Simulation summary

Task: estimate the AM05 result for MgAu2ZnSn (space group P3m1) (same cell size and shape as MgAu2ZnAl).
Answer: calculated band gap 0.00 eV

Task: estimate the PET-OMAD-S (machine-learned potential) result for In2Al2NP3 (space group Pmm2) (-1.5% uniaxial strain along [010]).
Answer: strain energy 1.617 meV per atom and uniaxial stress σ (positive in tension) -1.820 GPa

Task: estimate the DFT-HSE06 result for V2TaNbN4 (space group P3m1).
Answer: calculated band gap 0.00 eV

Q: What does Tersoff (force field) give for GaAs (space group P42/mnm) (biaxially strained by +1.2% in the (001) plane) (remark: without LO-TO splitting)?
A: The highest Γ-point phonon frequency is 401 1/cm.
When unstrained GaAs (F-43m) is measured, the highest zone-centre phonon is 267.5 cm⁻¹ (zone-centre TO phonon).

Q: What does HSEsol give for Al5PAs4 (space group I-4m2)?
A: The calculated direct band gap is 2.168 eV.

Task: estimate the PET-OMat-S (machine-learned potential) result for SiGe (space group P3m1).
Answer: lowest zone-centre optic mode frequency (negative when imaginary) 59.14 1/cm

Q: What does DFT-HSE06 give for chalcopyrite AgAlSe2 (space group I-42d) (+2% [001] uniaxial strain, lateral dimensions fixed)?
A: The lowest zone-centre optic mode frequency (negative when imaginary) is 36.14 1/cm.

Q: What does LAK give for InPdAu6 (space group I4/mmm) (remark: doubtful: it includes the strain energy of another functional's geometry)?
A: The formation energy per atom is -0.09 eV/atom.

Task: estimate the rev-vdW-DF2 result for HfTaIn4 (space group P4/mmm) (-2% biaxial strain in the (001) plane).
Answer: volume 21.9 Å^3/atom

Q: What does MACE-MPA-0 (machine-learned potential) give for Nb2MoRu4Ag (space group P4/mmm)?
A: The lowest zone-centre optic mode frequency (negative when imaginary) is 85.39 1/cm.

Task: estimate the BEEF-vdW result for Ru4NiPt3P4 (space group P-43m).
Answer: volume 14.5 Å^3/atom

Q: What does DFT-HSE06 give for VNiSi (space group Imma) (remark: without LO-TO splitting)?
A: The highest Γ-point phonon frequency is 579 1/cm.